tetragonal Al2NiMn (space group P4/mmm, No. 123) / HSE12 (remark: doubtful) / atomic volume: 14 Å³ per atom
Pt2Zr2O (space group P4/mmm) / BEEF-vdW / atomic volume: 16 Å³ per atom
rhombohedral Ba2KO6I (space group R-3, No. 148) / vdW-DF-cx / conduction-band effective mass: 0.58 mₑ
NaAuH2S2 (space group Pm) / r2SCAN / calculated E_g (direct): 1.461 eV
trigonal Al4In2P3Sb3 (space group P3m1, No. 156) / HSE06 / calculated E_g (direct): 0.280 eV
rhombohedral Cu4CaAs2 (space group R-3m, No. 166), sheared by +3.6% between the [11-20] and [1-100] axes / WC / electronic density of states near the Fermi level (within about 0.2 eV): 0.220 states/eV per atom
tetragonal Ir6AgNi (space group P4/mmm, No. 123) / PBEsol / ΔE_f: 0.3 eV atom⁻¹
monoclinic Ir5Ge (space group C2/m, No. 12) / PET-MAD-S 1.6 (machine-learned potential) / bulk modulus K: 264 GPa
rhombohedral Li4BaSb2 (space group R-3m, No. 166), sheared by +6.75% between the [0001] and [11-20] axes / evGW0@r²SCAN / calculated bandgap energy: 1.1 eV
orthorhombic RhLi2Cs2O4 (space group Immm, No. 71) / r2SCAN (remark: doubtful: it includes the strain energy of another functional's geometry) / ΔE_f: -1.5 eV atom⁻¹
cubic Pt6ZnMg (space group Fm-3m, No. 225) / r²SCAN+SOC / atomic volume: 15 Å³ per atom
cubic GaTlHf6N (space group F-43m, No. 216) / LAK / electronic density of states near the Fermi level (within about 0.2 eV): 0.780 states/eV per atom
tetragonal Pb3Ge2Sn (space group I-4m2, No. 119) / SevenNet-0 (machine-learned potential) / ΔE_f: 0.2 eV atom⁻¹
rhombohedral ZrTeClI (space group R3m, No. 160) / HLE17 / reciprocal of the direction-averaged inverse hole effective mass: 1.076 mₑ
Hf3Ta2WN6 (space group P3m1) / TM / electronic density of states near the Fermi level (within about 0.4 eV): 0.320 states/eV per atom
monoclinic Ga3In3S2Te4 (space group Cm, No. 8) / rev-vdW-DF2 / ΔE_f: -0.4 eV atom⁻¹
monoclinic C4H6N2Te3 (space group P21/c, No. 14) / LDA (remark: doubtful: it includes the strain energy of another functional's geometry) / ΔE_f: 0.2 eV atom⁻¹
tetragonal Ga4V2Sc (space group I4/mmm, No. 139), at a pressure of 8 GPa / PBEsol / lattice parameter a: 6.305 Å / c-axis lattice parameter: 5.028 Å / density ρ: 7.074 g/cm³ / mean nearest-neighbor separation: 2.536 Å / avg. NN distance at the V site (10 neighbors): 2.582 Å; vs lab value: Ga4V2Sc (I4/mmm) at ambient pressure: a = 6.432, c = 5.216 Å (experimental value quoted from Grin et al.)
V3Rh2Pt (space group P4/mmm) / PBEsol / electronic density of states near the Fermi level (within about 0.2 eV): 1.018 states/eV per atom / G_VRH: 123.7 GPa / polycrystalline Young's modulus (Hill): 320.6 GPa / single-crystal elastic constant C11: 499.9 GPa / single-crystal elastic constant C12: 108.3 GPa / single-crystal elastic constant C13: 179.1 GPa
monoclinic PdCaSe2O6 (space group C2/c, No. 15) / PBEsol / ΔE_f: -1.3 eV atom⁻¹
orthorhombic Au2PdNi3Ta2 (space group Ibam, No. 72), ordered, space group Ibam, 25% unlike pairs / r2SCAN / density ρ: 15.15 g/cm³ / mean nearest-neighbor separation: 2.613 Å / lattice parameter a: 7.046 Å / lattice parameter b: 11.60 Å / c-axis lattice parameter: 5.569 Å
tetragonal CdPb4S5 (space group I4/mmm, No. 139) / PBEsol / reciprocal of the direction-averaged inverse hole effective mass: 0.199 mₑ / median ħω of optical transitions: 2.900 eV
trigonal Zr2Sn3SSe9 (space group P3m1, No. 156) / PET-OMat-S+D3(BJ) (machine-learned potential) / lowest optical phonon frequency at Γ (imaginary shown as negative): 14.42 cm⁻¹
hexagonal TlBa2PCl2 (space group P-6m2, No. 187), -1.5% axial strain in the [1-100] direction / PBE0@PBE / calculated E_g (direct): 2.004 eV
PbZnSeTe (space group P2/m) / PET-MAD-S 1.6 (machine-learned potential) / ΔE_f: -0.4 eV atom⁻¹
rhombohedral MoZr3Se6 (space group R-3, No. 148) / TM (remark: doubtful: it includes the strain energy of another functional's geometry) / ΔE_f: -1.2 eV atom⁻¹
tetragonal CrNb4CN4 (space group I4mm, No. 107) / SevenNet-l3i5 (machine-learned potential) / ΔE_f: -0.7 eV atom⁻¹
monoclinic TiLi2Na2S2O2 (space group C2/m, No. 12), at a pressure of 8 GPa / vdW-DF-cx / calculated bandgap energy: 0.0 eV
Pt6Ag2Zn (space group Fmmm) / r2SCAN / lattice parameter a: 3.906 Å / lattice parameter b: 11.77 Å / c-axis lattice parameter: 12.08 Å / density ρ: 17.36 g/cm³ / mean nearest-neighbor separation: 2.754 Å / minimum first-shell coordination distance d_min of Ag: 2.758 Å
trigonal Al2YLaO6 (space group P-3m1, No. 164) / r2SCAN / ΔE_f: -3.5 eV atom⁻¹
triclinic C24H18N6 (space group P-1, No. 2), (010)-plane biaxial strain: +2.4% / Hartree-Fock / calculated bandgap energy: 5.4 eV
tetragonal Co6WTa (space group I4mm, No. 107) / HSE06 / electronic density of states near the Fermi level (within about 0.2 eV): 0.265 states/eV per atom